Simulation summary

formula & space group & theory & volume [Å³ per atom] & experiment \\
\hline
ErAu2 & I4/mmm & optB88-vdW & 20.6 & volume 19.94 Å³/atom (diffraction) \\
tetragonal SrC2 & I4/mmm, tetragonal & rev-vdW-DF2 & 18.8 & volume 19.09 Å³/atom (diffraction) \\
C14 Laves phase TiCr2 & - & revTPSS & 13.1 & volume 14.05 Å³/atom (diffraction) \\
Cs2CuNbSe4 & Fddd & vdW-DF2 & 36.8 & volume 33.39 Å³/atom (293 K, diffraction) \\